Simulation summary

According to PET-OMat-S (machine-learned potential), RbTlInNbTe4 in I222 (remark: without LO-TO splitting) has a top optical phonon of 261 cm⁻¹.
According to DFT-PBEsol, orthorhombic Hf2InGa in Amm2 has an energy of formation of -0.30 eV per atom.
At the rVV10 level, ZrPtS3Te in P3m1 shows a lowest optical phonon at the zone centre (negative if imaginary) of 28.28 cm⁻¹.
Measurements on InSe (P-6m2) find a highest zone-centre phonon of 226 cm⁻¹ (Raman scattering). At the DFT (LDA) level, ε-indium(II) selenide in P-6m2 (remark: without LO-TO splitting) shows a top optical phonon of 231 cm⁻¹.
According to DFT-PBEsol, cubic ZrRuTe in F-43m has a mean electron mass of 0.41 electron masses.
According to HSE12s, orthorhombic Ta2V2CN3 in Pmm2 (remark: doubtful: the average over energy may be far from the value at the Fermi level itself, and can even change the other way) has a density of states within about 0.2 eV of the Fermi level of 0.265 states/eV per atom.
At the DFT-HSE06 level, Pd6HfSn in Fm-3m (remark: doubtful: it includes the strain energy of another functional's geometry) shows an energy of formation of -0.85 eV per atom.
According to DFT-r2SCAN, trigonal ScAlN2 in P3m1 (-2.4% (0001) biaxial strain) has a lattice constant a of 3.226 Å, a lattice constant c of 10.71 Å, a density of 3.438 g/cm³, a mean distance to the nearest neighbour of 1.944 Å, a shortest distance from Sc to its first shell of neighbours of 2.014 Å and a longest distance from Sc to its first shell of neighbours of 2.154 Å.
At the SevenNet-0 (machine-learned potential) level, rhombohedral ZrTi3S8 in R-3m shows an elastic Debye temperature of 317.7 K.
According to DFT-PBEsol, Mn2IrGe in P4/mmm has a net moment of 1.28 μB per atom.
According to DFT (LDA), trigonal RbMgAsBr6 in P312 has an energy of formation of -1.39 eV per atom.
According to DFT-r2SCAN, orthorhombic PbCd3Se3Te in Pmm2 (+3% (010) biaxial strain) (remark: without LO-TO splitting) has a top optical phonon of 171 cm⁻¹.
According to PBEsol on HSE06 bands+SOC, layered hexagonal MgMoN2 (+3% (0001) biaxial strain) has an electron mobility at 300 K (mean over directions) of 160.9 cm²/(V s), an electron mobility at 300 K (in the strained plane, on average) of 241.2 cm²/(V s), an electron mobility at 300 K (normal to the strained plane) of 0.161 cm²/(V s), a hole mobility at 300 K (mean over directions) of 447.8 cm²/(V s), a hole mobility at 300 K (in the strained plane, on average) of 590.0 cm²/(V s) and a hole mobility at 300 K (normal to the strained plane) of 163.5 cm²/(V s).
According to DFT-r2SCAN, MgCd2ZnTe4 in Pmm2 has an energy of formation of -0.68 eV per atom.
At the DFT-HSE06 level, trigonal Ge3Si in P3m1 (-2% (0001) biaxial strain) shows a theoretical smallest direct gap of 0.887 eV.
According to MS-PBEl, tetragonal Au3SbSe4 in I-42m has an energy of formation of 0.08 eV per atom.
At the DFT-HSE06 level, tetragonal Hf3CN2 in I4/mmm shows a theoretical band gap of 0.00 eV.
At the r²SCAN+SOC level, tetragonal Ti5MoSi2 in P-4m2 shows a volume of 15.2 Å³ per atom.
At the SevenNet-0 (machine-learned potential) level, ScHfNbO6 in P-31c shows a volume of 12.4 Å³ per atom.
At the r²SCAN+D3(BJ)-ATM level, caesium silver bismuth chloride double perovskite in Fm-3m (-1.6% (001) biaxial strain) shows a static permittivity of 10.3.
According to PET-OMat-S (machine-learned potential), orthorhombic HfNb2WP4 in Pmm2 has a volume of 16.2 Å³ per atom.
Experiment gives CdTe (F-43m) a volume of 34.01 Å³/atom (diffraction). At the Stillinger-Weber (force field) level, cinnabar cadmium(II) telluride in P3121 shows a volume of 32.5 Å³ per atom.
According to DFT-r2SCAN, monoclinic PbBiO2F in P21/m (-1.5% [001] uniaxial strain) has a static permittivity of 26.8.
At the DFT-PBEsol level, orthorhombic Ga2BAs3 in Imm2 shows a volume of 19.2 Å³ per atom.
According to DFT-HSE06, CdPbTeO6 in P312 has a theoretical smallest direct gap of 2.640 eV.
According to DFT-HSE06, monoclinic Ag2HgGaF6 in C2/m (remark: doubtful: it relaxed to a cell whose proportions differ from the given one's by over 8%) has a density of states within about 0.2 eV of the Fermi level of 0.216 states/eV per atom.
At the DFT-HSE06 level, Ba2ZnGe in Fm-3m shows an energy of formation of -0.39 eV per atom.
At the DFT-r2SCAN level, monoclinic Pb2Sn3HgS6 in Cm (remark: without LO-TO splitting) shows a top optical phonon of 278 cm⁻¹.
At the DFT-PBEsol level, orthorhombic vanadium(IV) selenide in Pbca shows a lowest optical phonon at the zone centre (negative if imaginary) of 48.10 cm⁻¹.
At the DFT-r2SCAN level, monoclinic Cu3AsTe2Se2 in C2 (+1% [001] uniaxial strain) (remark: without LO-TO splitting) shows a top optical phonon of 207 cm⁻¹.
At the HISS level, monoclinic K2SCl6 in C2/m (remark: doubtful) shows a mean electron mass of 0.50 electron masses.
At the rigid-ion Morse (force field) level, monoclinic BaSr2NiO4 in C2/c (external pressure of 5 GPa) shows a lowest optical phonon at the zone centre (negative if imaginary) of -45.22 cm⁻¹.